Lu₃InN₄ [C2/m] (C2/m order with 46% unlike pairs) was studied in GGA-PBEsol, where its ρ equals 11.12 g cm⁻³, its average nearest-neighbor distance ⟨dNN⟩ equals 2.331 angstrom, its lattice parameter along the a axis equals 11.54 angstrom, its unit-cell edge length b equals 6.626 angstrom, its lattice parameter c equals 5.768 angstrom and its β (conventional cell) equals 109.5 degrees.
zinc-blende BeTe was studied in GW (G0W0 from PBEsol), where its computed energy band gap equals 2.82 eV. As measured, BeTe (F-43m) has a band gap of 2.7 eV (zincblende).
YScInN₃ [P3m1] was studied in GGA-PBE, where its mean atomic volume equals 13.1 A^3/atom.
Al₅InN₆ [P4/mmm] was studied in HSE06@PBE, where its computed energy band gap equals 3.54 eV.
ordered Ga₀.₅In₀.₅N [Pmc2₁] (Pm order with 67% unlike pairs) was studied in PET-MAD-S 1.6 (machine-learned potential), where its total energy with respect to the P3m1-ordered phase equals -49.89 meV per atom.
MgY [P6̄m2] was studied in WC, where its DOS near EF (about ±0.4 eV) equals 1.061 states/eV per atom.
FeGa₃ [P4₂/mnm] (-1.5% biaxial strain in the (001) plane) was studied in PET-MAD-S 1.6+D3(BJ) (machine-learned potential), where its mean atomic volume equals 15.1 A^3/atom. In the lab, unstrained FeGa3 (P42/mnm) shows a volume of 16.12 Å³/atom (diffraction).
Within MACE-MPA-0 (machine-learned potential), ordered InP₀.₆As₀.₄ [I4̄m2] (+0.5% uniaxial strain along [100]) is found to have an elastic strain energy of 0.153 meV per atom and a σ (uniaxial, tension positive) of 0.353 GPa.
FeCoPtNi [P4mm] was studied in EAM (force field), where its isotropic shear modulus μ (Hill approximation) equals 68.42 GPa, its Hill-averaged Young's modulus equals 185.5 GPa, its C11 equals 247.2 GPa, its C12 equals 202.3 GPa, its C13 equals 191.7 GPa and its C33 equals 263.3 GPa.
HfGe₄SiN₈ [R3m] was studied in GGA-PBEsol, where its mean atomic volume equals 10.3 A^3/atom.
Within PET-OMAD-S (machine-learned potential), WC-type MoP (-1% biaxial strain in the (10-10) plane) is found to have a min. optical phonon freq. at Γ (imag. as negative) of 404.5 1/cm.
Within PBE+U, Gd₂Ru₃Sn₉ [Cmcm] is found to have a lattice parameter along the a axis of 14.63 angstrom, a unit-cell edge length b of 8.286 angstrom and a lattice parameter c of 10.37 angstrom.